Calculated properties

Crystal, Symmetry, System, Theory, Remark, Result, experimental value
cubic CaSn3Te4, Pm-3m, -, DFT (LDA), -, enthalpy of formation -0.62 eV atom⁻¹, -
Ga4Al3Sb7, R3m, -, PET-OMAD-S (machine-learned potential), -, "lowest optical phonon frequency at Γ (imaginary shown as negative) 26.15 cm^-1; κ_l,avg (300 K) 22.88 W m-1 K-1; basal-plane (⊥ c) lattice thermal conductivity at room temperature 24.38 W m-1 K-1; lattice thermal conductivity κ_L along c at room temperature 19.86 W m-1 K-1; isotopically pure lattice thermal conductivity κ_pure at room temperature, averaged over x, y and z 23.27 W m-1 K-1", -
CdBr2, P3m1, -, rVV10, -, lowest optical phonon frequency at Γ (imaginary shown as negative) 17.61 cm^-1, -
rhombohedral LuZrPSe, R3m, lattice parameters set to ScZrPSe values, DFT-HSE06, -, average DOS within approximately ±0.2 eV of the Fermi level 0.197 states/eV per atom; mean carrier speed at the Fermi energy 4.265 10⁵ m/s, -
2H-niobium(IV) sulfide, P6_3/mmc, under +6.75% shear between [1-100] and [0001], HSE06+D3(BJ), -, average DOS within approximately ±0.2 eV of the Fermi level 0.710 states/eV per atom; elastic strain energy 6.383 meV per atom; τ 1.435 GPa, -
rhombohedral Pb2HfTiO6, R3, -, DFT-PBEsol, -, enthalpy of formation -2.43 eV atom⁻¹, -
hexagonal Ag2SbTe, P-6m2, -, r2SCAN+SOC, -, enthalpy of formation 0.07 eV atom⁻¹, -
3R-MoSSe, -, pressure: 6 GPa, r2SCAN+D3(BJ), -, volume strain ε_V -8.533 %, -
orthorhombic Nb11Ru, Immm, -, GFN1-xTB (tight binding), -, cell volume per atom 18.4 Å3/atom, -
rhombohedral palladium cobalt oxide (CoPdO2), R-3m, lattice parameters set to RhPdO2 values, DFT-HSE06, -, calculated energy band gap 0.00 eV, "unstrained CoPdO2 (delafossite, R-3m): band gap 0 eV (metallic, no gap)"
tetragonal La3LuCu4O4, I4mm, -, DFT-r2SCAN, -, average DOS within approximately ±0.4 eV of the Fermi level 0.202 states/eV per atom, -
TaZr2CN2, Imm2, -, DFT-PBEsol, without LO-TO splitting, highest Γ-point phonon frequency 640 cm^-1, -
Y2RuSi2, P4/mbm, -, DFT-r2SCAN, -, density 5.814 g/cc; mean distance to the closest neighbouring atom 2.635 Å; cell parameter a 6.669 Å; c-axis lattice parameter 4.304 Å; mean bond length between the Ru site and its 4 nearest neighbours 2.614 Å, -
hexagonal SrRu3Ga2, P6/mmm, -, PET-OMat-S (machine-learned potential), -, enthalpy of formation -0.09 eV atom⁻¹, -
hexagonal ScPtGa, P-62m, -, DFT-PBEsol, -, average DOS within approximately ±0.2 eV of the Fermi level 0.627 states/eV per atom; G_H 49.29 GPa; Young's modulus (Voigt–Reuss–Hill average) 132.0 GPa; elastic modulus C11 225.7 GPa; elastic modulus C12 108.5 GPa; elastic modulus C13 117.2 GPa, -
tetragonal Hg2Cd2Se3Te, P-4m2, -, PET-OMat-S (machine-learned potential), -, cell volume per atom 31.8 Å3/atom, -
tetragonal NbW3, P4_2/mmc, -, PBEsol+DMFT, -, calculated energy band gap 0.00 eV, -
monoclinic Ti2Pd3, C2/m, -, DFT-r2SCAN, -, cell volume per atom 15.2 Å3/atom, Ti2Pd3 (Cmcm): volume 15.33 Å³/atom (diffraction)
monoclinic LiSeS7, Cm, -, DFT (LDA), -, cell volume per atom 19.3 Å3/atom, -
K2NiF4-type Rb2MgF4, I4/mmm, +1% uniaxial strain along [100], DD-PBE0, doubtful: the differences between the cells may be largely numerical noise or rounding, calculated minimum vertical band gap 12.06 eV, -
orthorhombic TaNb3AsBi3, Pmm2, "ε_[010] = +2.4%, uniaxial", DFT-r2SCAN, -, average DOS within approximately ±0.2 eV of the Fermi level 0.278 states/eV per atom; elastic strain energy 3.992 meV per atom; tension-positive uniaxial stress 2.347 GPa, -
monoclinic Zn2CdHgS3Se, Pm, under biaxial strain of -2.4% in the (001) plane, Stillinger-Weber (force field), -, elastic strain energy 9.961 meV per atom; average of the two in-plane principal stresses (tension taken as positive) -2.904 GPa, -
trigonal LiTlZrF6, P312, under biaxial strain of -1.5% in the (0001) plane, DFT-r2SCAN, without LO-TO splitting, highest Γ-point phonon frequency 577 cm^-1, -
orthorhombic CaPtGeSi2, Fmm2, -, DFT-r2SCAN, -, cell volume per atom 18.4 Å3/atom, -
tetragonal NbMoRu, P4/nmm, -, HSE12s, -, average DOS within approximately ±0.2 eV of the Fermi level 0.459 states/eV per atom, -
tetragonal Mo2Si, I4/mcm, -, DFT-PBEsol, -, phonon resistivity ρ_ph perpendicular to c at room temperature 47.17 μΩ cm; phonon-limited resistivity along the c axis at room temperature 21.29 μΩ cm; electron-phonon coupling strength λ 0.681; electron mean free path at room temperature 2.970 nm, -
tetragonal Li4CaN2, I4_1/amd, lattice parameters set to Li4SrN2 values, DFT-PBEsol, -, mean distance to the closest neighbouring atom 2.061 Å; mean bond length between the Ca site and its 6 nearest neighbours 2.610 Å, -
orthorhombic In4AlP5, Imm2, -, mBEEF, doubtful: the cell isn't fully relaxed, enthalpy of formation -0.39 eV atom⁻¹, -
Mg2SiO4, Fd-3m, -, DFT-r2SCAN, -, cell parameter a 8.062 Å; density 3.567 g/cc; mean distance to the closest neighbouring atom 1.778 Å, "a = 8.08 Å (spinel), density 3.559 g/cm³ (ringwoodite (γ), single crystal)"
L12 Fe3Ga, -, under biaxial strain of -1% in the (001) plane, DFT-PBEsol, without LO-TO splitting, highest Γ-point phonon frequency 306 cm^-1, -
1T-stannic selenide, -, -, rVV10, doubtful: it relaxed to a cell whose proportions differ from the given one's by over 8%, cell volume per atom 27.2 Å3/atom, volume 25.73 Å³/atom (diffraction)
orthorhombic TiTaPtAl5, Pmm2, -, HISS, -, cell volume per atom 15.4 Å3/atom, -